Calculated properties

| Formula | Symmetry | Case | Theory | Remark | Result | expt. |
|---|---|---|---|---|---|---|
| Co4Cu2IrNi | P2/m, monoclinic | - | PET-OMat-S (machine-learned potential) | - | bulk modulus B 188 GPa | - |
| CdCrMn6O12 | R-3, rhombohedral | - | DFT-r2SCAN | - | largest local spin magnetic moment μ_spin 3.860 Bohr magnetons | - |
| β-silicon nitride | - | uniaxial [1-100] strain of +1% | GFN1-xTB (tight binding) | - | E(ε) − E(0) 0.820 meV atom⁻¹; tension-positive uniaxial stress 2.340 GPa | - |
| Li2Se | Fm-3m | - | PET-OMat-S (machine-learned potential) | - | average volume per atom 18 A^3/atom | volume = 18.05 Å³/atom (diffraction) |
| Sr2PbSnO6 | I4/m | - | SevenNet-0 (machine-learned potential) | - | average volume per atom 15 A^3/atom | - |
| Rb5AgTe3 | P-62m | at 1 GPa | DFT-PBEsol | - | average volume per atom 43 A^3/atom | - |
| Eu3GaO | Pm-3m | -1.5% uniaxial strain along [111] | DFT-PBE | doubtful | D(E) averaged from about 0.2 eV below to about 0.2 eV above EF 1.988 states/eV per atom; spin polarization near EF 56.22 % | - |
| Be3CdO4 | Pm | - | MACE-MPA-0 (machine-learned potential) | - | average volume per atom 10 A^3/atom | - |
| Au2Ge2Te5 | P-3m1, trigonal | P-3m1-type order, 14% pairs of dissimilar atoms | DFT-r2SCAN | doubtful: it includes the strain energy of another functional's geometry | E_rel (reference: P-3m1 ordering, 29% unlike pairs) -30.64 meV atom⁻¹ | - |
| Cd2S3SeZn2 | P3m1, trigonal | uniaxial [0001] strain of +0.5% | DFT-PBEsol | - | cell parameter a 3.986 angstrom; lattice parameter c 13.24 angstrom; mass density 4.839 g cm⁻³; ⟨dNN⟩ 2.420 angstrom; d_min(Se–first shell) 2.444 angstrom; longest Se–neighbour distance in the first coordination sphere 2.449 angstrom | - |
| CuLa2S6Zr | Fm-3m, cubic | - | SevenNet-0 (machine-learned potential) | - | average volume per atom 22 A^3/atom | - |
| Al3Cu | Pm-3m, cubic | - | EAM (force field) | - | Hill shear modulus 39.93 GPa; Young's modulus (Voigt–Reuss–Hill average) 106.2 GPa; relative total energy (P-3m1 phase taken as zero) -36.39 meV atom⁻¹; Voigt-Reuss-Hill Poisson ratio ν_VRH 0.330; longitudinal sound velocity vl (polycrystalline) 6.383 km/s; transverse elastic wave velocity in the polycrystal 3.219 km/s | - |